Calculated properties

La2Rh3Ge (space group R-3m) was studied in r2SCAN, where its volume per atom equals 19.0 Å^3/atom. The (111) surface of Sr3CuZr4(AsO4)8 (space group P1) was studied in PBEsol, where its surface energy σ equals 0.42 J/m². In the lab, MnPSe3 (R-3) shows a band gap of 2.5 eV. manganese phosphorus triselenide (MnPSe3) (space group R-3) was studied in HSE06, where its calculated bandgap equals 2.42 eV. Zr2Zn2Al (space group I4/mmm) was studied in r2SCAN, where its G equals 54 GPa and its modulus of elasticity in tension equals 138 GPa. inverse perovskite Sc3InN was studied in r2SCAN, where its mass density equals 4.96 g/cc, its energy relative to the most stable decomposition products equals -113 meV atom⁻¹, its atomisation energy per atom equals 5.12 eV/atom and its N(EF) equals 0.47 per eV per atom. Pb7MnZr8O24 (space group Pm) was studied in PBEsol, where its bulk modulus B equals 132 GPa. RbPt4Si4(110) surface (space group I4/m) was studied in r2SCAN, where its workfunction equals 2.40 eV. Within r2SCAN, CaPt6B4 (space group P-3m1) is found to have a formation energy of -0.45 eV/atom. TiCo2Al5 (space group I4/mmm) was studied in r2SCAN, where its volume per atom equals 13.5 Å^3/atom. Within r2SCAN, Ag2CdGeS4 (space group Pc) is found to have a bulk modulus B of 58 GPa. Within r2SCAN, Rb2TiSi6O15 (space group Cc) is found to have a bulk modulus B of 41 GPa. NbBr2 (space group C2/m) was studied in HSE06, where its calculated bandgap equals 1.27 eV. In the lab, CaSiF6 (phase not stated) shows a density of 2.662 g/cm³ (290.7 K). Within r2SCAN, calcium fluorosilicate (CaSiF6) (space group R-3) is found to have a mass density of 2.80 g/cc, an energy relative to the most stable decomposition products of -65 meV atom⁻¹ and an atomisation energy per atom of 5.27 eV/atom. Within r2SCAN, the neutral V_S defect in CdZn4S5 (space group Cmc21) (S-rich) is found to have a formation energy of 3.10 eV. Within r2SCAN, In10Si2O19 (space group Pm) is found to have a bulk modulus B of 88 GPa. The neutral V_Cd defect in Mg2CdZn2Se5 (space group Imm2) (Cd-rich) was studied in r²SCAN+rVV10, where its formation energy equals 3.86 eV. Within r2SCAN, ThFe2Al (space group Pmma) is found to have a calculated bandgap of 0.00 eV. Mn2Ru4GaGe(11-20) surface (space group R-3m) was studied in r2SCAN (remark: on (11−20), next to Mn and Ru), where its r2SCAN dissociative adsorption energy of H2O (adjacent fragments) equals -1.35 eV. KMgSb (space group P4/nmm) was studied in r2SCAN, where its minimum site-exchange energy of two unlike atoms equals 3.05 eV. Within HSE06, Cu2MgSiSeS3 (space group Pmn21) is found to have a calculated smallest direct gap of 2.77 eV. Experiment gives LaCuO3 (R-3c) a volume of 11.54 Å³/atom (diffraction). Within r2SCAN, rhombohedral LaCuO3 is found to have a volume per atom of 11.5 Å^3/atom. Within r²SCAN, from the Fermi surface, C14 MgIr2 is found to have a mean plasma energy ħω_p of 4.47 eV. Within r²SCAN, against HSE06's band edges, the Cl_i defect in zinc orthotitanate (Zn2TiO4) (space group Imma) is found to have a donor level below the CBM of 1.45 eV, a defect acceptor level above the valence band edge of 1.71 eV and a deepest defect level measured from the nearest band edge of 1.45 eV. Within a fit to the RPA's screening (on r²SCAN's bands), magnesium indium sulfide (MgIn2S4) (space group Imma) is found to have an inverse screening radius of 1.25 Å⁻¹. AgV3O8 (space group P21/m) was studied in HSE06, where its formation energy equals -2.10 eV/atom. Ca6Pt2N (space group P21/c) was studied in r2SCAN, where its G equals 21 GPa and its modulus of elasticity in tension equals 53 GPa. Experimentally, Sr3SiO (Pnma) has an optical gap of 0.84 eV (from a Tauc plot for a direct gap, at room temperature, by diffuse reflectance, on a pressed powder). Within evGW0 from r²SCAN, Sr3SiO (space group Pnma) is found to have a minimum direct band gap (evGW0) of 1.00 eV. Within r²SCAN+rVV10, copper(II) tetracyanoborate (CuB2C8N8) (space group C2/m) is found to have a formation energy of 0.32 eV/atom. The Al_i defect in Pb8Zr5Ti3O24 (space group Pm) was studied in the study of a defect in HSE06 (with r²SCAN's lattice and size correction), where its distance of the deepest charge transition level from the closer band edge, calculated with HSE06 equals 0.85 eV. Within r2SCAN, LiPdBi (space group I4mm) is found to have a magnetic moment of 0.00 μ_B/atom. Cd2BeTe3 (space group Cmc21) was studied in r²SCAN+rVV10, where its mass density equals 5.71 g/cc, its energy relative to the most stable decomposition products equals 13 meV atom⁻¹ and its atomisation energy per atom equals 2.83 eV/atom. Ba3Ga2O6 (space group I4/mmm) was studied in r2SCAN, where its bulk modulus B equals 107 GPa.